{"formula": "CoIr₂Mn", "sg": "P4/mmm", "case": "substitutional vanadium impurity at the Mn site, 1 of 8 replaced", "xc": "r²SCAN", "remark": "doubtful: the cells may be in different spin or electronic states, so their differences needn't come from the stated change", "a [Å]": 3.848, "c lattice constant [Å]": 3.561, "mean dopant–neighbour distance over the 12 closest atoms [Å]": 2.630, "relative change in volume per atom [%]": -0.872}
{"formula": "BiIn3S6", "sg": "P21/m", "xc": "r²SCAN", "a [Å]": 10.81, "b [Å]": 3.889, "c lattice constant [Å]": 12.63, "volumetric mass density [g/cc]": 5.147, "mean nearest-neighbour (NN) spacing [Å]": 2.549, "conventional-cell β [degrees]": 115.0}
{"formula": "Sn₄Cu₅Au", "sg": "P1", "xc": "r²SCAN", "a [Å]": 4.109, "b [Å]": 5.301, "c lattice constant [Å]": 8.249}
{"formula": "MgPt5Pd2", "sg": "C2/m", "case": "Ni substituting for Pd, 1 in 8", "xc": "r²SCAN", "a [Å]": 5.521, "b [Å]": 5.522, "c lattice constant [Å]": 8.333, "mean dopant–neighbour distance over the 12 closest atoms [Å]": 2.750, "relative change in volume per atom [%]": -0.773}
{"formula": "Al₃Co₂Si", "sg": "Fd-3m", "case": "point defect Pd_Co, 1 of 8 replaced", "xc": "r²SCAN", "a [Å]": 10.71, "mean dopant–neighbour distance over the 12 closest atoms [Å]": 2.616, "relative change in volume per atom [%]": 2.563}
{"formula": "Ga₃IrSc₃", "sg": "C2/m", "case": "point defect Al_Ga (next to 1 Ga and 3 Ir), 1 of 18 replaced", "xc": "r²SCAN", "a [Å]": 10.13, "b [Å]": 3.997, "c lattice constant [Å]": 13.70, "mean dopant–neighbour distance over the 4 closest atoms [Å]": 2.528, "relative change in volume per atom [%]": 0.045}
{"formula": "In3NP2", "sg": "Imm2", "case": "Se substituting for P, 1 in 10", "xc": "r²SCAN", "a [Å]": 3.977, "b [Å]": 11.97, "c lattice constant [Å]": 5.595, "mean dopant–neighbour distance over the 4 closest atoms [Å]": 2.707, "relative change in volume per atom [%]": 1.421}
{"formula": "Nb₄MgO₁₀", "sg": "P1", "case": "point defect Ti_Nb (site 4 of 4), 1 of 8 replaced", "xc": "r²SCAN", "a [Å]": 5.028, "b [Å]": 5.587, "c lattice constant [Å]": 6.874, "mean dopant–neighbour distance over the 6 closest atoms [Å]": 2.015, "relative change in volume per atom [%]": -1.155}
{"formula": "Ga₂InAs₃", "sg": "Pmm2", "case": "point defect Si_Ga (site 2 of 3), 1 of 8 replaced", "xc": "r²SCAN", "a [Å]": 4.105, "b [Å]": 12.46, "c lattice constant [Å]": 5.808, "mean dopant–neighbour distance over the 4 closest atoms [Å]": 2.417, "relative change in volume per atom [%]": 0.778}
{"formula": "CsScCdBr6", "sg": "P312", "xc": "HSE", "a [Å]": 7.106, "c lattice constant [Å]": 8.161}
{"formula": "Al₅Fe₆Mn", "sg": "Cmmm", "xc": "GGA-PBEsol", "a [Å]": 4.000, "b [Å]": 11.99, "c lattice constant [Å]": 5.647, "volumetric mass density [g/cc]": 6.436, "mean nearest-neighbour (NN) spacing [Å]": 2.428, "closest atom–atom distance [Å]": 2.420}
{"formula": "Bi₂O₂Te", "sg": "I4/mmm", "case": "point defect Cu_Bi, 1 of 10 replaced", "xc": "GGA-PBEsol", "a [Å]": 3.921, "c lattice constant [Å]": 12.89, "mean dopant–neighbour distance over the 4 closest atoms [Å]": 1.944, "relative change in volume per atom [%]": -0.192}
{"formula": "La₂SrP₂N₆", "sg": "P-1", "xc": "r²SCAN", "a [Å]": 5.833, "b [Å]": 6.015, "c lattice constant [Å]": 6.033}
{"formula": "Cu₂Pd₆Ge", "sg": "C2/m", "case": "point defect Ga_Ge, 1 of 4 replaced", "xc": "r²SCAN", "a [Å]": 8.225, "b [Å]": 3.988, "c lattice constant [Å]": 7.920, "mean dopant–neighbour distance over the 12 closest atoms [Å]": 2.718, "relative change in volume per atom [%]": -0.123}
{"formula": "In₅PdSc", "sg": "P4/mmm", "case": "point defect Zr_Sc, 1 of 4 replaced", "xc": "r²SCAN", "a [Å]": 4.640, "c lattice constant [Å]": 7.238, "mean dopant–neighbour distance over the 14 closest atoms [Å]": 3.243, "relative change in volume per atom [%]": -0.219}
{"formula": "FeCo3Ga2", "sg": "P4/mmm", "case": "Cu substituting for Fe, 1 in 4", "xc": "GGA-PBEsol", "a [Å]": 2.847, "c lattice constant [Å]": 8.350, "mean dopant–neighbour distance over the 8 closest atoms [Å]": 2.449, "relative change in volume per atom [%]": -0.518}
{"formula": "SnPbMgSe₃", "sg": "P3m1", "xc": "HSE", "a [Å]": 4.160, "c lattice constant [Å]": 10.30, "volumetric mass density [g/cc]": 6.318, "mean nearest-neighbour (NN) spacing [Å]": 2.904, "closest atom–atom distance [Å]": 2.795}
{"formula": "Al₃MgSr", "sg": "I-4m2", "xc": "r²SCAN", "a [Å]": 4.475, "c lattice constant [Å]": 11.78}
{"formula": "Hf4Se7Te", "sg": "P3m1", "xc": "r2SCAN+D3(BJ)", "a [Å]": 3.766, "c lattice constant [Å]": 25.15}
{"formula": "GaCoRuGe", "sg": "F-43m", "xc": "r²SCAN", "a [Å]": 5.882}
{"formula": "CrZn₂MgN₄", "sg": "Pmn2₁", "xc": "r²SCAN", "a [Å]": 6.429, "b [Å]": 5.511, "c lattice constant [Å]": 5.200}
{"formula": "Fe₃CrSb₄", "sg": "P-3m1", "case": "point defect Bi_Sb (next to 3 Cr and 3 Fe), 1 of 16 replaced", "xc": "r²SCAN", "a [Å]": 4.098, "c lattice constant [Å]": 10.83, "mean dopant–neighbour distance over the 6 closest atoms [Å]": 2.833, "relative change in volume per atom [%]": 0.087}
{"formula": "ZrPbO₃", "sg": "Imma", "case": "point defect Au_Pb, 1 of 8 replaced", "xc": "r²SCAN", "a [Å]": 5.849, "b [Å]": 8.183, "c lattice constant [Å]": 5.870, "mean dopant–neighbour distance over the 5 closest atoms [Å]": 2.679, "relative change in volume per atom [%]": -0.736}
{"formula": "Ga₅Ni", "sg": "I4/mcm", "xc": "r²SCAN", "a [Å]": 6.262, "c lattice constant [Å]": 9.628}
{"formula": "L12 Ni3Sn", "sg": "Pm-3m", "expt.": "a = 3.735 Å (diffraction)", "xc": "r²SCAN", "a [Å]": 3.692}
{"formula": "MgO2", "sg": "Pa-3", "case": "Ru substituting for Mg, 1 in 8", "xc": "r²SCAN", "a [Å]": 4.856, "mean dopant–neighbour distance over the 6 closest atoms [Å]": 2.012, "relative change in volume per atom [%]": 1.870}
{"formula": "Hf₂SiAsTe₂", "sg": "P-4m2", "xc": "r2SCAN+D3(BJ)", "a [Å]": 3.699, "c lattice constant [Å]": 10.00, "volumetric mass density [g/cc]": 8.676, "mean nearest-neighbour (NN) spacing [Å]": 2.775, "average interlayer distance d [Å]": 10.00}
{"formula": "ordered In₀.₁₂₅Ga₀.₈₇₅P", "sg": "R3m", "case": "point defect C_P (site 3 of 8), 1 of 24 replaced", "xc": "r²SCAN", "a [Å]": 3.862, "c lattice constant [Å]": 76.10, "mean dopant–neighbour distance over the 4 closest atoms [Å]": 2.038, "relative change in volume per atom [%]": -2.035}
{"formula": "Sc₄NS", "sg": "C2/m", "case": "point defect B_N, 1 of 6 replaced", "xc": "r²SCAN", "a [Å]": 11.05, "b [Å]": 3.405, "c lattice constant [Å]": 6.063, "mean dopant–neighbour distance over the 6 closest atoms [Å]": 2.357, "relative change in volume per atom [%]": 1.569}
{"formula": "ZnN₆", "sg": "P1", "xc": "r²SCAN", "a [Å]": 5.630, "b [Å]": 6.174, "c lattice constant [Å]": 7.158}
{"formula": "Al₄Ni₅Sc", "sg": "P4/mmm", "case": "point defect Ag_Ni (14-fold site), 1 of 20 replaced", "xc": "r²SCAN", "a [Å]": 2.902, "c lattice constant [Å]": 15.05, "mean dopant–neighbour distance over the 14 closest atoms [Å]": 2.730, "relative change in volume per atom [%]": 1.731}
{"formula": "GaSc₃O₆", "sg": "Cmc2₁", "case": "point defect Cd_Ga, 1 of 4 replaced", "xc": "r²SCAN", "a [Å]": 8.297, "b [Å]": 10.40, "c lattice constant [Å]": 5.182, "mean dopant–neighbour distance over the 4 closest atoms [Å]": 2.111, "relative change in volume per atom [%]": 1.260}